EAM (force field) gives Co$_{3}$Fe (P$\bar{6}$m2, No. 187) an average volume per atom of 11.2 A^3/atom. rev-vdW-DF2 gives TiHfSe$_{2}$Te$_{2}$ (C2/m, No. 12) an average volume per atom of 25.8 A^3/atom. DFT (PBEsol) gives Cd$_{5}$FeY (P4/mmm, No. 123) (+0.8% (110) biaxial strain) (remark: not the ground state) an average volume per atom of 21.6 A^3/atom. BEEF-vdW gives PdCoSrO$_{6}$ (P$\bar{3}$1c, No. 163) an average volume per atom of 13.7 A^3/atom. DFT (PBEsol) predicts that RhPbRbF$_{6}$ (F$\bar{4}$3m, No. 216) has an average volume per atom of 14.7 A^3/atom. r2SCAN meta-GGA gives BiBaF$_{6}$ (R$\bar{3}$m, No. 166) (under 2 GPa) an average volume per atom of 15.7 A^3/atom. HSE06 hybrid DFT predicts that Sr$_{3}$Al$_{3}$Ge$_{2}$TaO$_{14}$ (P321, No. 150) has an average volume per atom of 13.2 A^3/atom. DFT (PBEsol) predicts that Co$_{8}$BC$_{3}$ (C2/m, No. 12) ((010)-layered antiferromagnetic order) has an average volume per atom of 8.9 A^3/atom. r2SCAN meta-GGA gives Ta6FeBi2 (P-62m) an average volume per atom of 18.7 A^3/atom. HSE06+D3(BJ) gives C$_{5}$H$_{5}$BO$_{4}$ (P2$_{1}$/c, No. 14) (+2.4% (001) biaxial strain) an average volume per atom of 10.2 A^3/atom. Experimentally, unstrained C5H5BO4 (P21/c) has a volume of 9.85 Å³/atom (100 K, diffraction). r2SCAN meta-GGA gives Pb7Bi2 (P-31m) (-0.8% biaxial strain in the (0001) plane) an average volume per atom of 31.1 A^3/atom. HSE06 hybrid DFT predicts that Co$_{3}$WSi$_{5}$ (I$\bar{4}$m2, No. 119) has an average volume per atom of 13.0 A^3/atom. DFT-LDA predicts that Ni$_{4}$Pt$_{3}$Mn (P4/mmm, No. 123) (-0.5% (001) biaxial strain) (remark: not the ground state; doubtful) has an average volume per atom of 12.0 A^3/atom. DFT (PBEsol) gives Co2Cu2Ni (P-1) (P-1 order with 61% unlike pairs) an average volume per atom of 10.8 A^3/atom. WC predicts that Mn$_{2}$N (P$\bar{3}$1m, No. 162) (up-up-down magnetic order) (remark: doubtful) has an average volume per atom of 9.6 A^3/atom. SevenNet-0 (machine-learned potential) gives Cr$_{2}$Ag$_{2}$O$_{7}$ (C2/m, No. 12) an average volume per atom of 16.0 A^3/atom. In the lab, Cr2Ag2O7 (P-1) shows a volume of 13.74 Å³/atom (diffraction). DFT (PBEsol) predicts that NbAlLu$_{2}$O$_{7}$ (Cm, No. 8) (-0.8% (001) biaxial strain) has an average volume per atom of 14.0 A^3/atom. DFT (PBEsol) gives ZnPd$_{3}$Sr$_{2}$Ge$_{4}$ (P$\bar{4}$m2, No. 115) an average volume per atom of 19.4 A^3/atom. PET-OMat-S+D3(BJ) (machine-learned potential) gives C$_{8}$H$_{10}$ (Pbca, No. 61) (-1.5% (100) biaxial strain) an average volume per atom of 9.3 A^3/atom. Experiment gives unstrained C8H10 (Pbca) a volume of 9.77 Å³/atom (150 K, diffraction). DFT (PBEsol) predicts that gupeiite (Fe$_{3}$Si) ((110)-layered antiferromagnetic order) has an average volume per atom of 10.6 A^3/atom. Measurements on Fe3Si (Fm-3m) find a volume of 11.24 Å³/atom (diffraction). PET-OMat-S (machine-learned potential) gives Ni$_{2}$Co$_{3}$Mn (Amm2, No. 38) an average volume per atom of 10.8 A^3/atom. MACE-MPA-0 (machine-learned potential) predicts that CuNaSe (Cmme, No. 67) (+2% (001) biaxial strain) (remark: doubtful: it relaxed to a cell whose proportions differ from the given one's by over 8%) has an average volume per atom of 25.4 A^3/atom. In experiments on unstrained CuNaSe (P4/nmm), the volume is 19.11 Å³/atom (diffraction). HSE06+D3 predicts that LuYCl$_{2}$Br$_{4}$ (C2, No. 5) (+1.5% (001) biaxial strain) has an average volume per atom of 35.8 A^3/atom. r²SCAN+D3(BJ) predicts that ZrHf$_{4}$S$_{6}$Se$_{4}$ (P3m1, No. 156) (under 2 GPa) has an average volume per atom of 22.2 A^3/atom. r2SCAN meta-GGA gives CoCu3Sn4 (P4/mmm) an average volume per atom of 17.5 A^3/atom. DFT (PBEsol) gives Cu$_{3}$Ir (C2/m, No. 12) (+1% (001) biaxial strain) an average volume per atom of 12.3 A^3/atom. r2SCAN meta-GGA gives CsCl-type AlIr (+0.75% uniaxial strain parallel to [001]) an average volume per atom of 13.5 A^3/atom. DFT (PBEsol) predicts that monoclinic WZnO$_{4}$ (under 10 GPa) has an average volume per atom of 10.4 A^3/atom. When WZnO4 (P2/c) at ambient pressure is measured, the volume is 11.03 Å³/atom (diffraction). MACE-MPA-0+D3(BJ) (machine-learned potential) gives P2OS2 (C2/m) an average volume per atom of 18.3 A^3/atom. PET-OMat-S (machine-learned potential) predicts that AlLiSiGeO$_{6}$ (P2, No. 3) (-0.5% (010) biaxial strain) has an average volume per atom of 14.2 A^3/atom. HSE06 hybrid DFT predicts that Ga$_{3}$Fe (P4$_{2}$/mnm, No. 136) has an average volume per atom of 15.5 A^3/atom. As measured, Ga3Fe (P42/mnm) has a volume of 16.12 Å³/atom (diffraction). mBEEF gives PbCs$_{2}$Cl$_{5}$Br (I4mm, No. 107) an average volume per atom of 35.3 A^3/atom.